Computed values

With hybrid DFT (HSE06), we obtain for monoclinic Li₂US₃ (#12) a net magnetic moment μ of 0.33 μ_B/atom.

Calculations on monoclinic Fe₆Ga₂Al (#12) with DFT (r2SCAN) yield a net magnetic moment μ of 1.69 μ_B/atom.

Calculations on tetragonal VAu₅As (#123) with DFT (LDA) (remark: not the ground state) yield a net magnetic moment μ of 0.34 μ_B/atom.

With hybrid DFT (HSE06), we obtain for rhombohedral MnPtTe (#160) a net magnetic moment μ of 0.00 μ_B/atom.

Calculations on BaTaIrO6 (P312) with DFT (r2SCAN) yield a net magnetic moment μ of 0.22 μ_B/atom.

With BEEF-vdW, we obtain for TiCo (Pm-3m) (-2.4% uniaxial strain along [111]) (remark: doubtful) a net magnetic moment μ of 0.44 μ_B/atom.

With DFT (PBEsol), we obtain for orthorhombic Fe₂Co₃PtNi₂ (#65) a net magnetic moment μ of 1.47 μ_B/atom.

Calculations on TbTe (Fm-3m) (+2% biaxial strain in the (110) plane, other dimensions held) with LDA (VWN) yield a net magnetic moment μ of 2.77 μ_B/atom.

With optB86b-vdW, we obtain for trigonal Cs₂LiMnI₆ (#164) a net magnetic moment μ of 0.40 μ_B/atom.

Calculations on Co4Fe3Ni (P-4m2) with DFT (LDA) (remark: doubtful) yield a net magnetic moment μ of 0.79 μ_B/atom.

When UPS (P4/nmm) is measured, the saturation moment per atom is 0.3467 μB (5 K, spontaneous moment from easy-axis magnetisation). Calculations on UPS (I4/mmm) with DFT (PBEsol) yield a net magnetic moment μ of 0.57 μ_B/atom.

Calculations on double perovskite LiLa₂RuO₆ with WC yield a net magnetic moment μ of 0.30 μ_B/atom.